BaMg2Sb2 (P-3m1) was studied in PBEsol, where its bulk modulus K equals 40 GPa.
Within PBE+D3, MgGeN2 (P3m1) (+3% biaxial strain in the (0001) plane) is found to have a calculated band gap of 0.00 eV. Experiment gives MgGeN2 (Pna21) a band gap of 4.28 eV (film, optical transmittance).
AgAl2Ti (P4/mmm, tetragonal) was studied in r2SCAN, where its bulk modulus K equals 119 GPa.
Al2As3B (I-4m2, tetragonal) was studied in PET-MAD-S 1.6 (machine-learned potential), where its V/N equals 19.7 Å3/atom.
Within PBEsol, AlInP2 (P3m1, trigonal) is found to have a direction-averaged hole mass m_h (harmonic mean) of 0.296 m₀.
GaPt2Sc (Fm-3m, cubic) was studied in LDA, where its D(E) averaged from about 0.2 eV below to about 0.2 eV above E_F equals 0.448 states/eV per atom and its ⟨v_F⟩ equals 7.015 10⁵ m/s.
Within PBE, InGa2Sb3 (I-4m2) is found to have a ΔE_f of -0.15 eV/atom.
Within PBEsol, HfN2Nb (P-6m2, hexagonal) is found to have a calculated band gap of 0.00 eV.
zincblende cadmium(II) telluride (F-43m, cubic) (at 4 GPa) was studied in Stillinger-Weber (force field), where its V/N equals 30.5 Å3/atom. Measurements on CdTe (F-43m) at ambient pressure find a volume of 34.01 Å³/atom (diffraction).
rock-salt MgS (Fm-3m) was studied in PBE, where its electron band mass equals 0.34 m₀.
GaAlSb2 (P-4m2) was studied in PET-OMat-S (machine-learned potential), where its average lattice thermal conductivity at room temperature equals 30.03 W/(m K), its κ_ph(300 K) perpendicular to the c axis equals 30.61 W/(m K), its κ_ph ∥ c at room temperature equals 28.86 W/(m K) and its orientation-averaged phonon thermal conductivity at room temperature for isotopically pure material equals 30.53 W/(m K).
GaN2Y (P-4m2, tetragonal) (+0.75% biaxial strain in the (110) plane) was studied in PBEsol, where its direction-averaged hole mass m_h (harmonic mean) equals 1.374 m₀, its G_VRH equals 32.68 GPa, its E_VRH equals 90.74 GPa, its ΔE vs. the undeformed cell equals 0.535 meV atom⁻¹ and its mean in-plane stress (negative in compression) equals 0.801 GPa.